Computed values

Cu₃TaTeSe₂S (#8) (temperature: 300) was studied in Boltzmann equation in PET-MAD, on a structure that the potential relaxed and DFT didn't, where its share of the lattice thermal conductivity that is tunnelling between modes at 300 K by the Boltzmann equation in a learned potential equals 1.46 %, its share of the heat-carrying phonons' scattering that is by four-phonon collisions at 300 K by the Boltzmann equation in a learned potential equals 10.1 %, its free path beyond which half of the heat is carried at 300 K by the Boltzmann equation in a learned potential equals 103.1 nm, its lattice thermal conductivity along a at 300 K by the Boltzmann equation in a learned potential equals 4.31 W/(m K), its lattice thermal conductivity along b at 300 K by the Boltzmann equation in a learned potential equals 4.35 W/(m K) and its lattice thermal conductivity along c at 300 K by the Boltzmann equation in a learned potential equals 4.15 W/(m K).
As measured, GaN (wurtzite, P63mc) has a thermal conductivity of 215 W/(m K) (in the basal plane, low defect density, natural isotopes) and a thermal conductivity of 225 W/(m K) (along c, low defect density, natural isotopes). GaN (gallium nitride) (#186) (temperature: 300, grain: 20) was studied in Boltzmann equation in PET-MAD, on a structure that the potential relaxed and DFT didn't, where its share of the lattice thermal conductivity that is tunnelling between modes at 300 K by the Boltzmann equation in a learned potential equals 0.07 %, its share of the heat-carrying phonons' scattering that is by four-phonon collisions at 300 K by the Boltzmann equation in a learned potential equals 6.6 %, its free path beyond which half of the heat is carried at 300 K by the Boltzmann equation in a learned potential equals 324.6 nm, its lattice thermal conductivity along a at 300 K by the Boltzmann equation in a learned potential equals 213.18 W/(m K), its lattice thermal conductivity along b at 300 K by the Boltzmann equation in a learned potential equals 213.18 W/(m K) and its lattice thermal conductivity along c at 300 K by the Boltzmann equation in a learned potential equals 213.10 W/(m K).
ordered CdSe₀.₅S₀.₅ (#160) (temperature: 300) was studied in Boltzmann equation in PET-MAD, on a structure that the potential relaxed and DFT didn't, where its share of the lattice thermal conductivity that is tunnelling between modes at 300 K by the Boltzmann equation in a learned potential equals 1.04 %, its share of the heat-carrying phonons' scattering that is by four-phonon collisions at 300 K by the Boltzmann equation in a learned potential equals 39.4 %, its free path beyond which half of the heat is carried at 300 K by the Boltzmann equation in a learned potential equals 156.0 nm, its lattice thermal conductivity along a at 300 K by the Boltzmann equation in a learned potential equals 7.28 W/(m K), its lattice thermal conductivity along b at 300 K by the Boltzmann equation in a learned potential equals 7.28 W/(m K) and its lattice thermal conductivity along c at 300 K by the Boltzmann equation in a learned potential equals 7.59 W/(m K).
Within Boltzmann equation in PET-MAD, on a structure that the potential relaxed and DFT didn't, MgGeAs₂ (magnesium germanium arsenide) (#122) (temperature: 300) is found to have a share of the lattice thermal conductivity that is tunnelling between modes at 300 K by the Boltzmann equation in a learned potential of 1.00 %, a share of the heat-carrying phonons' scattering that is by four-phonon collisions at 300 K by the Boltzmann equation in a learned potential of 9.0 %, a free path beyond which half of the heat is carried at 300 K by the Boltzmann equation in a learned potential of 181.2 nm, a lattice thermal conductivity along a at 300 K by the Boltzmann equation in a learned potential of 16.34 W/(m K), a lattice thermal conductivity along b at 300 K by the Boltzmann equation in a learned potential of 16.34 W/(m K) and a lattice thermal conductivity along c at 300 K by the Boltzmann equation in a learned potential of 17.07 W/(m K).
Within Boltzmann equation in PET-MAD, on a structure that the potential relaxed and DFT didn't, Mg2PN3 (Cmc21) (temperature: 300) is found to have a share of the lattice thermal conductivity that is tunnelling between modes at 300 K by the Boltzmann equation in a learned potential of 1.70 %, a share of the heat-carrying phonons' scattering that is by four-phonon collisions at 300 K by the Boltzmann equation in a learned potential of 5.1 %, a free path beyond which half of the heat is carried at 300 K by the Boltzmann equation in a learned potential of 83.0 nm, a lattice thermal conductivity along a at 300 K by the Boltzmann equation in a learned potential of 18.61 W/(m K), a lattice thermal conductivity along b at 300 K by the Boltzmann equation in a learned potential of 24.20 W/(m K) and a lattice thermal conductivity along c at 300 K by the Boltzmann equation in a learned potential of 30.01 W/(m K).
Within Boltzmann equation in PET-MAD, on a structure that the potential relaxed and DFT didn't, Bi₂CdSb₂O₉ (#13) (temperature: 300) is found to have a share of the lattice thermal conductivity that is tunnelling between modes at 300 K by the Boltzmann equation in a learned potential of 25.53 %, a share of the heat-carrying phonons' scattering that is by four-phonon collisions at 300 K by the Boltzmann equation in a learned potential of 9.2 %, a free path beyond which half of the heat is carried at 300 K by the Boltzmann equation in a learned potential of 9.7 nm, a lattice thermal conductivity along a at 300 K by the Boltzmann equation in a learned potential of 1.62 W/(m K), a lattice thermal conductivity along b at 300 K by the Boltzmann equation in a learned potential of 1.46 W/(m K) and a lattice thermal conductivity along c at 300 K by the Boltzmann equation in a learned potential of 1.64 W/(m K).
Experimentally, CuInSe2 (I-42d) has a thermal conductivity of 0.086 W/(cm K) (chalcopyrite) and a thermal conductivity of 0.09 W/(cm K) (chalcopyrite). Within Boltzmann equation in PET-MAD, on a structure that the potential relaxed and DFT didn't, CuInSe₂ (copper indium diselenide) (#122) (temperature: 300) is found to have a share of the lattice thermal conductivity that is tunnelling between modes at 300 K by the Boltzmann equation in a learned potential of 2.37 %, a share of the heat-carrying phonons' scattering that is by four-phonon collisions at 300 K by the Boltzmann equation in a learned potential of 20.6 %, a free path beyond which half of the heat is carried at 300 K by the Boltzmann equation in a learned potential of 192.3 nm, a lattice thermal conductivity along a at 300 K by the Boltzmann equation in a learned potential of 6.10 W/(m K), a lattice thermal conductivity along b at 300 K by the Boltzmann equation in a learned potential of 6.10 W/(m K) and a lattice thermal conductivity along c at 300 K by the Boltzmann equation in a learned potential of 6.05 W/(m K).
Within Boltzmann equation in PET-MAD, on a structure that the potential relaxed and DFT didn't, ordered Mg₀.₇₅Hg₀.₂₅Se (#115) (temperature: 300) is found to have a share of the lattice thermal conductivity that is tunnelling between modes at 300 K by the Boltzmann equation in a learned potential of 4.06 %, a share of the heat-carrying phonons' scattering that is by four-phonon collisions at 300 K by the Boltzmann equation in a learned potential of 17.8 %, a free path beyond which half of the heat is carried at 300 K by the Boltzmann equation in a learned potential of 15.4 nm, a lattice thermal conductivity along a at 300 K by the Boltzmann equation in a learned potential of 3.15 W/(m K), a lattice thermal conductivity along b at 300 K by the Boltzmann equation in a learned potential of 3.15 W/(m K) and a lattice thermal conductivity along c at 300 K by the Boltzmann equation in a learned potential of 1.10 W/(m K).
Within Boltzmann equation in PET-MAD, on a structure that the potential relaxed and DFT didn't, MgSiN₂ (magnesium silicon nitride) (#33) (temperature: 300) is found to have a share of the lattice thermal conductivity that is tunnelling between modes at 300 K by the Boltzmann equation in a learned potential of 0.69 %, a share of the heat-carrying phonons' scattering that is by four-phonon collisions at 300 K by the Boltzmann equation in a learned potential of 2.1 %, a free path beyond which half of the heat is carried at 300 K by the Boltzmann equation in a learned potential of 179.8 nm, a lattice thermal conductivity along a at 300 K by the Boltzmann equation in a learned potential of 46.25 W/(m K), a lattice thermal conductivity along b at 300 K by the Boltzmann equation in a learned potential of 49.75 W/(m K) and a lattice thermal conductivity along c at 300 K by the Boltzmann equation in a learned potential of 49.37 W/(m K).
Within Boltzmann equation in PET-MAD, on a structure that the potential relaxed and DFT didn't, Cu₂ZnSiTe₂S₂ (#42) (temperature: 300) is found to have a share of the lattice thermal conductivity that is tunnelling between modes at 300 K by the Boltzmann equation in a learned potential of 1.35 %, a share of the heat-carrying phonons' scattering that is by four-phonon collisions at 300 K by the Boltzmann equation in a learned potential of 13.8 %, a free path beyond which half of the heat is carried at 300 K by the Boltzmann equation in a learned potential of 114.0 nm, a lattice thermal conductivity along a at 300 K by the Boltzmann equation in a learned potential of 5.28 W/(m K), a lattice thermal conductivity along b at 300 K by the Boltzmann equation in a learned potential of 6.15 W/(m K) and a lattice thermal conductivity along c at 300 K by the Boltzmann equation in a learned potential of 5.29 W/(m K).
Within Boltzmann equation in PET-MAD, on a structure that the potential relaxed and DFT didn't, In₅As₃S₃ (#25) (temperature: 300) is found to have a share of the lattice thermal conductivity that is tunnelling between modes at 300 K by the Boltzmann equation in a learned potential of 1.22 %, a share of the heat-carrying phonons' scattering that is by four-phonon collisions at 300 K by the Boltzmann equation in a learned potential of 22.8 %, a free path beyond which half of the heat is carried at 300 K by the Boltzmann equation in a learned potential of 100.2 nm, a lattice thermal conductivity along a at 300 K by the Boltzmann equation in a learned potential of 9.15 W/(m K), a lattice thermal conductivity along b at 300 K by the Boltzmann equation in a learned potential of 2.11 W/(m K) and a lattice thermal conductivity along c at 300 K by the Boltzmann equation in a learned potential of 5.47 W/(m K).
Within Boltzmann equation in PET-MAD, on a structure that the potential relaxed and DFT didn't, LaSeF (lanthanum fluoride selenide) (#194) (temperature: 300) is found to have a share of the lattice thermal conductivity that is tunnelling between modes at 300 K by the Boltzmann equation in a learned potential of 2.13 %, a share of the heat-carrying phonons' scattering that is by four-phonon collisions at 300 K by the Boltzmann equation in a learned potential of 16.3 %, a free path beyond which half of the heat is carried at 300 K by the Boltzmann equation in a learned potential of 14.7 nm, a lattice thermal conductivity along a at 300 K by the Boltzmann equation in a learned potential of 4.38 W/(m K), a lattice thermal conductivity along b at 300 K by the Boltzmann equation in a learned potential of 4.38 W/(m K) and a lattice thermal conductivity along c at 300 K by the Boltzmann equation in a learned potential of 3.74 W/(m K).
Experimentally, BaZn2Sb2 (Pnma) has a thermal conductivity of 1.6 W/(m K) (295 K, less the electrons' part, room-temperature lattice thermal conductivity). Within Boltzmann equation in PET-MAD, on a structure that the potential relaxed and DFT didn't, BaZn₂Sb₂ (#62) (temperature: 300) is found to have a share of the lattice thermal conductivity that is tunnelling between modes at 300 K by the Boltzmann equation in a learned potential of 14.27 %, a share of the heat-carrying phonons' scattering that is by four-phonon collisions at 300 K by the Boltzmann equation in a learned potential of 11.0 %, a free path beyond which half of the heat is carried at 300 K by the Boltzmann equation in a learned potential of 10.9 nm, a lattice thermal conductivity along a at 300 K by the Boltzmann equation in a learned potential of 0.85 W/(m K), a lattice thermal conductivity along b at 300 K by the Boltzmann equation in a learned potential of 1.59 W/(m K) and a lattice thermal conductivity along c at 300 K by the Boltzmann equation in a learned potential of 0.89 W/(m K).
NaTiHAs₂O₈ (#7) (temperature: 300) was studied in Boltzmann equation in PET-MAD, on a structure that the potential relaxed and DFT didn't, where its share of the lattice thermal conductivity that is tunnelling between modes at 300 K by the Boltzmann equation in a learned potential equals 38.00 %, its share of the heat-carrying phonons' scattering that is by four-phonon collisions at 300 K by the Boltzmann equation in a learned potential equals 18.0 %, its free path beyond which half of the heat is carried at 300 K by the Boltzmann equation in a learned potential equals 5.1 nm, its lattice thermal conductivity along a at 300 K by the Boltzmann equation in a learned potential equals 2.65 W/(m K), its lattice thermal conductivity along b at 300 K by the Boltzmann equation in a learned potential equals 1.63 W/(m K) and its lattice thermal conductivity along c at 300 K by the Boltzmann equation in a learned potential equals 1.71 W/(m K).
anosovite-type tantalum(V) nitride (temperature: 300, grain: 20) was studied in Boltzmann equation in PET-MAD, on a structure that the potential relaxed and DFT didn't, where its share of the lattice thermal conductivity that is tunnelling between modes at 300 K by the Boltzmann equation in a learned potential equals 4.15 %, its share of the heat-carrying phonons' scattering that is by four-phonon collisions at 300 K by the Boltzmann equation in a learned potential equals 7.4 %, its free path beyond which half of the heat is carried at 300 K by the Boltzmann equation in a learned potential equals 51.5 nm, its lattice thermal conductivity along a at 300 K by the Boltzmann equation in a learned potential equals 15.28 W/(m K), its lattice thermal conductivity along b at 300 K by the Boltzmann equation in a learned potential equals 7.87 W/(m K) and its lattice thermal conductivity along c at 300 K by the Boltzmann equation in a learned potential equals 10.64 W/(m K).
Within Boltzmann equation in PET-MAD, on a structure that the potential relaxed and DFT didn't, In₂AlP₃ (#7) (temperature: 300) is found to have a share of the lattice thermal conductivity that is tunnelling between modes at 300 K by the Boltzmann equation in a learned potential of 0.57 %, a share of the heat-carrying phonons' scattering that is by four-phonon collisions at 300 K by the Boltzmann equation in a learned potential of 8.8 %, a free path beyond which half of the heat is carried at 300 K by the Boltzmann equation in a learned potential of 490.5 nm, a lattice thermal conductivity along a at 300 K by the Boltzmann equation in a learned potential of 20.16 W/(m K), a lattice thermal conductivity along b at 300 K by the Boltzmann equation in a learned potential of 15.51 W/(m K) and a lattice thermal conductivity along c at 300 K by the Boltzmann equation in a learned potential of 19.32 W/(m K).
Measurements on Al2O3 (corundum, R-3c) find a thermal conductivity of 0.3 W/(cm K) (in the basal plane, 298 K). Measurements on Al2O3 (α, corundum, R-3c) find a thermal conductivity of 33 W/(m K) (single crystal, along c, undoped). Within Boltzmann equation in PET-MAD, on a structure that the potential relaxed and DFT didn't, Al₂O₃ (alumina) (#12) (temperature: 300) is found to have a share of the lattice thermal conductivity that is tunnelling between modes at 300 K by the Boltzmann equation in a learned potential of 1.00 %, a share of the heat-carrying phonons' scattering that is by four-phonon collisions at 300 K by the Boltzmann equation in a learned potential of 3.0 %, a free path beyond which half of the heat is carried at 300 K by the Boltzmann equation in a learned potential of 44.3 nm, a lattice thermal conductivity along a at 300 K by the Boltzmann equation in a learned potential of 25.67 W/(m K), a lattice thermal conductivity along b at 300 K by the Boltzmann equation in a learned potential of 45.47 W/(m K) and a lattice thermal conductivity along c at 300 K by the Boltzmann equation in a learned potential of 36.67 W/(m K).
Within Boltzmann equation in PET-MAD, on a structure that the potential relaxed and DFT didn't, BaZrTe3 (Pnma) (temperature: 300, grain: 20) is found to have a share of the lattice thermal conductivity that is tunnelling between modes at 300 K by the Boltzmann equation in a learned potential of 31.53 %, a share of the heat-carrying phonons' scattering that is by four-phonon collisions at 300 K by the Boltzmann equation in a learned potential of 11.6 %, a free path beyond which half of the heat is carried at 300 K by the Boltzmann equation in a learned potential of 3.8 nm, a lattice thermal conductivity along a at 300 K by the Boltzmann equation in a learned potential of 1.01 W/(m K), a lattice thermal conductivity along b at 300 K by the Boltzmann equation in a learned potential of 1.18 W/(m K) and a lattice thermal conductivity along c at 300 K by the Boltzmann equation in a learned potential of 0.80 W/(m K).
Within Boltzmann equation in PET-OMat, on a structure that the potential relaxed and DFT didn't, Ag₂BeSiTe₄ (#82) (temperature: 300) is found to have a share of the lattice thermal conductivity that is tunnelling between modes at 300 K by the Boltzmann equation in a learned potential of 6.39 %, a share of the heat-carrying phonons' scattering that is by four-phonon collisions at 300 K by the Boltzmann equation in a learned potential of 19.1 %, a free path beyond which half of the heat is carried at 300 K by the Boltzmann equation in a learned potential of 47.2 nm, a lattice thermal conductivity along a at 300 K by the Boltzmann equation in a learned potential of 1.46 W/(m K), a lattice thermal conductivity along b at 300 K by the Boltzmann equation in a learned potential of 1.46 W/(m K) and a lattice thermal conductivity along c at 300 K by the Boltzmann equation in a learned potential of 1.33 W/(m K).
MgTe (magnesium telluride) (#216) (temperature: 300) was studied in Boltzmann equation in PET-MAD, on a structure that the potential relaxed and DFT didn't, where its share of the lattice thermal conductivity that is tunnelling between modes at 300 K by the Boltzmann equation in a learned potential equals 1.02 %, its share of the heat-carrying phonons' scattering that is by four-phonon collisions at 300 K by the Boltzmann equation in a learned potential equals 20.2 %, its free path beyond which half of the heat is carried at 300 K by the Boltzmann equation in a learned potential equals 166.9 nm, its lattice thermal conductivity along a at 300 K by the Boltzmann equation in a learned potential equals 16.90 W/(m K), its lattice thermal conductivity along b at 300 K by the Boltzmann equation in a learned potential equals 16.90 W/(m K) and its lattice thermal conductivity along c at 300 K by the Boltzmann equation in a learned potential equals 16.90 W/(m K).
Within Boltzmann equation in PET-MAD, on a structure that the potential relaxed and DFT didn't, stannite-type copper magnesium tin sulfide (temperature: 300, grain: 20) is found to have a share of the lattice thermal conductivity that is tunnelling between modes at 300 K by the Boltzmann equation in a learned potential of 3.44 %, a share of the heat-carrying phonons' scattering that is by four-phonon collisions at 300 K by the Boltzmann equation in a learned potential of 19.1 %, a free path beyond which half of the heat is carried at 300 K by the Boltzmann equation in a learned potential of 113.3 nm, a lattice thermal conductivity along a at 300 K by the Boltzmann equation in a learned potential of 4.52 W/(m K), a lattice thermal conductivity along b at 300 K by the Boltzmann equation in a learned potential of 4.52 W/(m K) and a lattice thermal conductivity along c at 300 K by the Boltzmann equation in a learned potential of 4.72 W/(m K).
La₂Sn₂O₇ (lanthanum stannate) (#227) (temperature: 300, grain: 20) was studied in Boltzmann equation in PET-MAD, on a structure that the potential relaxed and DFT didn't, where its share of the lattice thermal conductivity that is tunnelling between modes at 300 K by the Boltzmann equation in a learned potential equals 8.07 %, its share of the heat-carrying phonons' scattering that is by four-phonon collisions at 300 K by the Boltzmann equation in a learned potential equals 9.5 %, its free path beyond which half of the heat is carried at 300 K by the Boltzmann equation in a learned potential equals 52.2 nm, its lattice thermal conductivity along a at 300 K by the Boltzmann equation in a learned potential equals 5.89 W/(m K), its lattice thermal conductivity along b at 300 K by the Boltzmann equation in a learned potential equals 5.89 W/(m K) and its lattice thermal conductivity along c at 300 K by the Boltzmann equation in a learned potential equals 5.89 W/(m K).
Ag₂ZnSiS₄ (#7) (temperature: 300) was studied in Boltzmann equation in PET-MAD, on a structure that the potential relaxed and DFT didn't, where its share of the lattice thermal conductivity that is tunnelling between modes at 300 K by the Boltzmann equation in a learned potential equals 39.01 %, its share of the heat-carrying phonons' scattering that is by four-phonon collisions at 300 K by the Boltzmann equation in a learned potential equals 26.1 %, its free path beyond which half of the heat is carried at 300 K by the Boltzmann equation in a learned potential equals 3.2 nm, its lattice thermal conductivity along a at 300 K by the Boltzmann equation in a learned potential equals 0.45 W/(m K), its lattice thermal conductivity along b at 300 K by the Boltzmann equation in a learned potential equals 0.34 W/(m K) and its lattice thermal conductivity along c at 300 K by the Boltzmann equation in a learned potential equals 0.44 W/(m K).
Zn2SiS4 (I-42m) (temperature: 300) was studied in Boltzmann equation in PET-MAD, on a structure that the potential relaxed and DFT didn't, where its share of the lattice thermal conductivity that is tunnelling between modes at 300 K by the Boltzmann equation in a learned potential equals 0.70 %, its share of the heat-carrying phonons' scattering that is by four-phonon collisions at 300 K by the Boltzmann equation in a learned potential equals 9.3 %, its free path beyond which half of the heat is carried at 300 K by the Boltzmann equation in a learned potential equals 156.1 nm, its lattice thermal conductivity along a at 300 K by the Boltzmann equation in a learned potential equals 11.21 W/(m K), its lattice thermal conductivity along b at 300 K by the Boltzmann equation in a learned potential equals 11.21 W/(m K) and its lattice thermal conductivity along c at 300 K by the Boltzmann equation in a learned potential equals 15.54 W/(m K).
Within Boltzmann equation in PET-MAD, on a structure that the potential relaxed and DFT didn't, MgSe (magnesium selenide) (#186) (temperature: 300) is found to have a share of the lattice thermal conductivity that is tunnelling between modes at 300 K by the Boltzmann equation in a learned potential of 0.19 %, a share of the heat-carrying phonons' scattering that is by four-phonon collisions at 300 K by the Boltzmann equation in a learned potential of 20.3 %, a free path beyond which half of the heat is carried at 300 K by the Boltzmann equation in a learned potential of 76.5 nm, a lattice thermal conductivity along a at 300 K by the Boltzmann equation in a learned potential of 21.78 W/(m K), a lattice thermal conductivity along b at 300 K by the Boltzmann equation in a learned potential of 21.78 W/(m K) and a lattice thermal conductivity along c at 300 K by the Boltzmann equation in a learned potential of 23.95 W/(m K).
Al₂CO (aluminum monoxycarbide) (#33) (temperature: 300) was studied in Boltzmann equation in PET-MAD, on a structure that the potential relaxed and DFT didn't, where its share of the lattice thermal conductivity that is tunnelling between modes at 300 K by the Boltzmann equation in a learned potential equals 2.00 %, its share of the heat-carrying phonons' scattering that is by four-phonon collisions at 300 K by the Boltzmann equation in a learned potential equals 5.0 %, its free path beyond which half of the heat is carried at 300 K by the Boltzmann equation in a learned potential equals 43.5 nm, its lattice thermal conductivity along a at 300 K by the Boltzmann equation in a learned potential equals 21.69 W/(m K), its lattice thermal conductivity along b at 300 K by the Boltzmann equation in a learned potential equals 27.44 W/(m K) and its lattice thermal conductivity along c at 300 K by the Boltzmann equation in a learned potential equals 27.20 W/(m K).
Within Boltzmann equation in PET-MAD, on a structure that the potential relaxed and DFT didn't, SrMg3SiN4 (I41/a) (temperature: 300) is found to have a share of the lattice thermal conductivity that is tunnelling between modes at 300 K by the Boltzmann equation in a learned potential of 18.29 %, a share of the heat-carrying phonons' scattering that is by four-phonon collisions at 300 K by the Boltzmann equation in a learned potential of 4.3 %, a free path beyond which half of the heat is carried at 300 K by the Boltzmann equation in a learned potential of 83.1 nm, a lattice thermal conductivity along a at 300 K by the Boltzmann equation in a learned potential of 4.49 W/(m K), a lattice thermal conductivity along b at 300 K by the Boltzmann equation in a learned potential of 4.49 W/(m K) and a lattice thermal conductivity along c at 300 K by the Boltzmann equation in a learned potential of 4.65 W/(m K).
Within Boltzmann equation in PET-OMat, on a structure that the potential relaxed and DFT didn't, FeBO₃ (iron borate) (#167) (temperature: 300) is found to have a share of the lattice thermal conductivity that is tunnelling between modes at 300 K by the Boltzmann equation in a learned potential of 2.29 %, a share of the heat-carrying phonons' scattering that is by four-phonon collisions at 300 K by the Boltzmann equation in a learned potential of 3.8 %, a free path beyond which half of the heat is carried at 300 K by the Boltzmann equation in a learned potential of 30.3 nm, a lattice thermal conductivity along a at 300 K by the Boltzmann equation in a learned potential of 15.90 W/(m K), a lattice thermal conductivity along b at 300 K by the Boltzmann equation in a learned potential of 15.90 W/(m K) and a lattice thermal conductivity along c at 300 K by the Boltzmann equation in a learned potential of 16.76 W/(m K).
Within Boltzmann equation in PET-MAD, on a structure that the potential relaxed and DFT didn't, Zn2SiO4-III (Pnma) (temperature: 300) is found to have a share of the lattice thermal conductivity that is tunnelling between modes at 300 K by the Boltzmann equation in a learned potential of 1.91 %, a share of the heat-carrying phonons' scattering that is by four-phonon collisions at 300 K by the Boltzmann equation in a learned potential of 8.5 %, a free path beyond which half of the heat is carried at 300 K by the Boltzmann equation in a learned potential of 88.5 nm, a lattice thermal conductivity along a at 300 K by the Boltzmann equation in a learned potential of 8.47 W/(m K), a lattice thermal conductivity along b at 300 K by the Boltzmann equation in a learned potential of 11.25 W/(m K) and a lattice thermal conductivity along c at 300 K by the Boltzmann equation in a learned potential of 11.99 W/(m K).
In experiments on Ga0.5Al0.5As (alloy, F-43m), the thermal conductivity is 11 W/(m K) (alloy). Within Boltzmann equation in PET-MAD, on a structure that the potential relaxed and DFT didn't, CuPt-ordered Ga₀.₅Al₀.₅As (temperature: 300) is found to have a share of the lattice thermal conductivity that is tunnelling between modes at 300 K by the Boltzmann equation in a learned potential of 0.19 %, a share of the heat-carrying phonons' scattering that is by four-phonon collisions at 300 K by the Boltzmann equation in a learned potential of 11.5 %, a free path beyond which half of the heat is carried at 300 K by the Boltzmann equation in a learned potential of 188.4 nm, a lattice thermal conductivity along a at 300 K by the Boltzmann equation in a learned potential of 42.25 W/(m K), a lattice thermal conductivity along b at 300 K by the Boltzmann equation in a learned potential of 42.25 W/(m K) and a lattice thermal conductivity along c at 300 K by the Boltzmann equation in a learned potential of 35.17 W/(m K).
Measurements on CaSiO3 (wollastonite, P-1) find a thermal conductivity of 2.5 W/(m K). two-layer pseudowollastonite (calcium metasilicate) (#15) (temperature: 300) was studied in Boltzmann equation in PET-MAD, on a structure that the potential relaxed and DFT didn't, where its share of the lattice thermal conductivity that is tunnelling between modes at 300 K by the Boltzmann equation in a learned potential equals 46.79 %, its share of the heat-carrying phonons' scattering that is by four-phonon collisions at 300 K by the Boltzmann equation in a learned potential equals 12.4 %, its free path beyond which half of the heat is carried at 300 K by the Boltzmann equation in a learned potential equals 6.6 nm, its lattice thermal conductivity along a at 300 K by the Boltzmann equation in a learned potential equals 1.50 W/(m K), its lattice thermal conductivity along b at 300 K by the Boltzmann equation in a learned potential equals 1.40 W/(m K) and its lattice thermal conductivity along c at 300 K by the Boltzmann equation in a learned potential equals 1.66 W/(m K).
SrZnSnSe₄ (#40) (temperature: 300) was studied in Boltzmann equation in PET-MAD, on a structure that the potential relaxed and DFT didn't, where its share of the lattice thermal conductivity that is tunnelling between modes at 300 K by the Boltzmann equation in a learned potential equals 7.41 %, its share of the heat-carrying phonons' scattering that is by four-phonon collisions at 300 K by the Boltzmann equation in a learned potential equals 6.5 %, its free path beyond which half of the heat is carried at 300 K by the Boltzmann equation in a learned potential equals 26.1 nm, its lattice thermal conductivity along a at 300 K by the Boltzmann equation in a learned potential equals 1.23 W/(m K), its lattice thermal conductivity along b at 300 K by the Boltzmann equation in a learned potential equals 1.43 W/(m K) and its lattice thermal conductivity along c at 300 K by the Boltzmann equation in a learned potential equals 1.86 W/(m K).